DFT results

K2MgSnO4 (potassium magnesium tin oxide) [I-4] was studied in DFT-r2SCAN, where its shear modulus equals 21 GPa and its Young's modulus equals 55 GPa.
ZnSb2O6 [P42/mnm] was studied in r2SCAN+rVV10, where its density equals 6.65 g/cm³, its energy above competing phases equals -118 meV/atom and its cohesive energy equals 4.38 eV/atom. Experiment gives it a density of 6.73 g/cm³ (ordoñezite, calculated from X-ray cell).
the Sc5GeS4(001) surface [I4/m] was studied in DFT-r2SCAN (remark: on (001), N next to Sc, H to Ge and Sc), where its barrier to splitting adsorbed NH3 in r2SCAN equals 1.24 eV, its barrier to splitting gaseous NH3 in r2SCAN equals 0.31 eV, its energy of NH3's fragments side by side in r2SCAN equals -0.09 eV and its transition-state energy for splitting NH3 in r2SCAN equals 0.311 eV.
Within DFT-r2SCAN, CrSi [P213] (no spin) is found to have an energy of formation of -0.1 eV per atom. When CrSi (P213) is measured, the formation enthalpy is -13.1 kcal/mol (298 K).
intermetallic Zr6Ir7Ga16 [Fm-3m] was studied in DFT-r2SCAN, where its net moment equals 0.0 μB per atom.
Within DFT-HSE06, Pb2ZrS4 (lead zirconium sulfide) [Pbam] is found to have a theoretical least direct gap of 1.79 eV.
the intermetallic Mg6Pt5Cu(001) surface [P2/m] was studied in RPBE (remark: on (001), O next to Mg, H to Pt), where its barrier to splitting adsorbed H2O in RPBE equals 0.31 eV, its transition-state energy for splitting H2O in RPBE equals -0.09 eV and its energy of H2O's fragments side by side in RPBE equals -0.90 eV.
Within DFT-r2SCAN, Gd2BaSi3O10 [P2_1/m] is found to have a density of 5.20 g/cm³, an energy above competing phases of 4 meV/atom and a cohesive energy of 6.67 eV/atom.
Sr2ReN3 (strontium rhenium nitride) [C2/c] was studied in DFT-r2SCAN, where its energy of formation equals -0.9 eV per atom.
the stannite SnCdCu2S4(001) surface [I-42m] was studied in r2SCAN+rVV10, where its ionization potential equals 5.2 eV.
Within DFT-r2SCAN, a neutral Zn vacancy defect in intermetallic UNi4Zn [F-43m] is found to have a change of the net moment by a vacancy of 2.49 μB.
Within HSEsol, InSc3Cs4P8S28 [C2] is found to have a net moment of 0.0 μB per atom.
Within DFT-r2SCAN, AlRu2O6 (aluminum ruthenium oxide) [P4_2/mnm] is found to have a volume of 10 Å³ per atom.
Within DFT-r2SCAN, SnS (tin sulfide) [Pnma] is found to have an electronic permittivity by r2SCAN of 14.85. In experiments on it, the electronic permittivity is 19 (single crystal, along b, 300 K, oscillator fit to polarised far-infrared reflectivity).
CdZn4O5 [Cc] was studied in HISS, where its theoretical band gap by HISS equals 2.98 eV and its theoretical excess of the least direct gap over the band gap by HISS equals 0.00 eV.
Within r2SCAN+rVV10, Bi2WO6 (bismuth tungsten oxide) [C2/m] is found to have a density-of-states mass of the electrons of 2.93 mₑ, a density-of-states mass of the holes of 6.35 mₑ, an electrons' least distance to the next band, among the states near their edge of 0.04 eV, an electron mass in the lightest direction of 1.14 mₑ, an electron mass in the heaviest direction of 8.73 mₑ and a distance from the electrons' edge to the other spin's of 0.00 eV.
Within DFT (LDA), Ta2Te3 (tantalum telluride) [C2/m] is found to have an energy of formation of -0.4 eV per atom.
Within the study of a defect (r2SCAN, along one configuration coordinate), a Zr atom occupying a W lattice site in WO3 (tungsten oxide) [Pbcm] is found to have a width of the defect's emission band at half its height, at 300 K of 0.67 eV and a defect's Huang-Rhys factor of 19.5.
intermetallic Fe3Ni13 [P-6m2] was studied in DFT-r2SCAN, where its net moment equals 1.2 μB per atom.
intermetallic ThNi2Zn3 [P6/mmm] was studied in DFT-r2SCAN, where its energy of formation equals -0.4 eV per atom.
Within r2SCAN, averaged at 300 K, over all directions, NdCuS2 (neodymium copper sulfide) [P2_1/c] is found to have a mean hole mass of 0.72 mₑ.
Sr2ZnO3 (strontium zinc oxide) [C2/c] was studied in an estimate of Ce³⁺'s light (PBEsol ΔSCF and a learned potential's force constants, scaled to measurement), where its estimated energy of Ce³⁺'s 5d-4f emission equals 2.61 eV.
Ga7InAg8Se8S8 [P1] (anion: S) was studied in r2SCANh, where its energy of hydrolysis to H2S equals 0.03 eV per H₂O.
Within DFT-PBEsol, intermetallic Zr7Pd16InGa8 [Fm-3m] is found to have a net moment of 0.0 μB per atom.
Within r2SCAN+rVV10, the NbSeOF7(120) surface [Pnma] (remark: perhaps lowered by a distortion) is found to have a surface energy of 0.2 J/m².
Within r2SCAN+rVV10, Heusler InPt2Sc is found to have a shear modulus of 30 GPa and a Young's modulus of 85 GPa.
Within HSEsol, MgCd7In16Br32 (magnesium cadmium indium bromide) [C2/m] is found to have a net moment of 0.0 μB per atom.
BN [Fmm2] was studied in r2SCAN+D3, where its theoretical band gap of a free layer equals 5.26 eV.
Within DFT-r2SCAN, garnet-type W2Nd3Li3O12 is found to have a bulk modulus of 135 GPa.
the BiSb3Se6(10-2) surface [P2_1/m] (slab: large) was studied in the study of adsorption in HSE06 (starting from r2SCAN+rVV10's structures), where its adsorption energy of CO by HSE06 equals -0.02 eV.
Within r2SCAN+rVV10, Ga2Mg2SeS4 [P-3m1] is found to have an energy of formation of -1.2 eV per atom.
the B33 PtHf(111) surface was studied in r2SCAN+rVV10, where its surface energy equals 2.0 J/m².